Computed values

GaS, As(S) defect in a sheet, substitution level 1/18 by MACE-MPA-0 (machine-learned potential) → substitution energy 1.6 eV
rhombohedral ordered AlP0.5As0.5 (space group R3m, No. 160), neutral Al(i) defect, 28-site supercell, all Δμ = 0 relative to the elemental phases by PBE → formation energy 3.4 eV
(100) tetragonal ZrO2 surface, 9.0-Å-thick slab by PBE (remark: doubtful: it includes the strain energy of another functional's geometry) → surface energy 1.3 J/m2; vs lab value: ZrO2 (tetragonal, P42/nmc): mean surface energy 0.9 J/m² (nanostructure, surface enthalpy, nanocrystalline samples, area from XRD crystallite size, oxide melt solution calorimetry)
(010) orthorhombic Ge2N2O surface (space group Cmc21, No. 36), 8.8-Å-thick slab by HSE06@PBE → electron affinity 4.7 eV
tetragonal Rb2SnBr2Cl4 (space group I4/mmm, No. 139) by PBEsol (remark: doubtful) → hole mass (harmonic mean over directions) 1.212 m_e
monoclinic HfO2 (space group P21/c, No. 14) by PW91 (remark: doubtful: it includes the strain energy of another functional's geometry) → formation energy -3.6 eV/atom; vs lab value: formation enthalpy -1145 kJ/mol (298 K, Barin thermochemical tables)
(11-20) trigonal MgCd2SeTe2 surface (space group P3m1, No. 156), 9.1-Å-thick slab by HSE06@PBE → calculated band gap 2.4 eV
hexagonal NbSe2 (space group P63/mmc, No. 194), nanosheet, 1 monolayer by r2SCAN → work function 5.0 eV
cubic NaLiSe (space group F-43m, No. 216) by PBE → density 2.645 g/cm³, mean distance to the nearest neighbour 2.811 Å, mean distance from Li to its 4 nearest neighbours 2.811 Å, mean distance from Na to its 4 nearest neighbours 2.811 Å
monoclinic BaGa4Se7 (space group Pc, No. 7), I(Se) defect (site 7 of 7), substitution level 1/14 by r2SCAN+D3(BJ) → calculated widest gap near the Fermi level 1.548 eV, calculated gap between filled and empty levels 0.000 eV; vs lab value: undoped BaGa4Se7 (Pc): band gap 2.64 eV
WMoSSe3 (space group P3m1), Sb substituting for W (next to 3 S and 3 Se), 1 in 6 by PET-OMat-S+D3(BJ) (machine-learned potential) → substitution energy 4.4 eV
orthorhombic Ni2CuAl3 (space group Cmmm, No. 65) by EAM (force field) → volume 14 Å³/atom